Computed values

[HSE06+D3] ZrSSe (space group P3m1): theoretical minimum vertical band gap = 2.071 eV
[SCAN] In4B2N4AsP (space group Cm), on the lattice of Ga4B2N4AsP: theoretical minimum vertical band gap = 0.416 eV
[revM06] AgHg2GaTe4 (space group I-42m): theoretical minimum vertical band gap = 1.932 eV
[TPSS] ordered AlAs0.25Sb0.75 (space group P-4m2), +2% uniaxial strain along [100], other dimensions held: theoretical minimum vertical band gap = 0.916 eV
[rMGGAC] GaSiCN (space group P3m1): theoretical minimum vertical band gap = 3.618 eV
[optB88-vdW] Pb4SSe2Te (space group P2/m), +1.6% biaxial strain in the (001) plane: theoretical minimum vertical band gap = 0.404 eV
[HSE06] Be2Mg2Se3Te (space group R3m), +1% uniaxial strain along [1-100]: theoretical minimum vertical band gap = 1.988 eV
[B1WC] BaSrZnSb2 (space group Cmc21): theoretical minimum vertical band gap = 1.040 eV
[rVV10] InBiS3 (space group Cmc21): theoretical minimum vertical band gap = 1.359 eV [lab value: InBiS3 (Pnma): band gap = 1.3 eV (film, 500 nm, optical absorption)]
[HSE06+D3(BJ)] monoclinic InSe (space group C2/m): theoretical minimum vertical band gap = 1.928 eV [lab value: InSe (rhombohedral, R3m): smallest direct gap = 1.35 eV]
[HSE06] Mg2Zn5S7 (space group R3m): theoretical minimum vertical band gap = 3.507 eV
[WC] lithium tetraiodoaluminate (space group I-4), -1% biaxial strain in the (100) plane: theoretical minimum vertical band gap = 3.699 eV
[DD-r2SCANH] CdZn3Se2Te2 (space group Pm), -1.2% biaxial strain in the (010) plane: theoretical minimum vertical band gap = 1.841 eV
[HSE06] NaY2AgSe4 (space group P2/m), at 4 GPa: theoretical minimum vertical band gap = 2.743 eV
[HSE06+D3(BJ)] ZnGa2GeO6 (space group P-3m1): theoretical minimum vertical band gap = 1.270 eV, directional harmonic mean hole mass ⟨1/mh*⟩⁻¹ = 1.458 m₀
[HSE06] KNaPb2Br6 (space group R3), +2.4% uniaxial strain along [1-100], other dimensions held: theoretical minimum vertical band gap = 3.522 eV
[HSE06] Na3SH (space group Pm-3m): theoretical minimum vertical band gap = 4.427 eV, directional harmonic mean hole mass ⟨1/mh*⟩⁻¹ = 1.343 m₀
[HSE06] MgAlGaSnAs4 (space group I-4), at 3 GPa: theoretical minimum vertical band gap = 1.786 eV
[HSE06] ordered ZnSe0.5Te0.5 (space group P-4m2), +0.5% uniaxial strain along [001]: theoretical minimum vertical band gap = 1.948 eV [lab value: unstrained ZnSe0.5Te0.5 (alloy, F-43m): band gap = 2.3 eV]
[HSE06] B2NAs (space group Pmn21): theoretical minimum vertical band gap = 0.835 eV
[HSE06] tin sesquioxide (space group P21/c), -1.5% biaxial strain in the (001) plane: theoretical minimum vertical band gap = 2.320 eV
[SOGGA11-X] zinc blende Si0.5Ge0.5 (space group F-43m), -1% biaxial strain in the (110) plane: theoretical minimum vertical band gap = 4.306 eV
[DD-PBE0+SOC] Au2CaSiS4 (space group Pmn21): theoretical minimum vertical band gap = 3.147 eV
[HSE06] Ca6S5Se (space group C2/m), at 6 GPa: theoretical minimum vertical band gap = 3.829 eV
[r2SCAN+D3(BJ)] ScInS3 (space group P21/m), +1.5% uniaxial strain along [010], other dimensions held: theoretical minimum vertical band gap = 2.103 eV
[HSE06] Cd3Zn2STe4 (space group R3m): theoretical minimum vertical band gap = 1.235 eV
[r2SCAN+rVV10] Ca6HfS8 (space group Fm-3m): theoretical minimum vertical band gap = 2.653 eV
[optB88-vdW] ScInGa2N4 (space group P2/m): theoretical minimum vertical band gap = 0.752 eV
[HSE06] magnesium nitride (space group P63/mmc), +3% biaxial strain in the (0001) plane: theoretical minimum vertical band gap = 2.366 eV [lab value: unstrained Mg3N2 (Ia-3): band gap = 2.8 eV]
[evGW@r2SCAN] Sc2InAlN4 (space group Pm), +1.5% biaxial strain in the (010) plane, other dimensions held: theoretical minimum vertical band gap = 3.152 eV
[AK13] BeHgSn2As4 (space group I-4): theoretical minimum vertical band gap = 0.440 eV
[rVV10] Sr2H4SeS3 (space group Cm), -2% uniaxial strain along [001]: theoretical minimum vertical band gap = 3.068 eV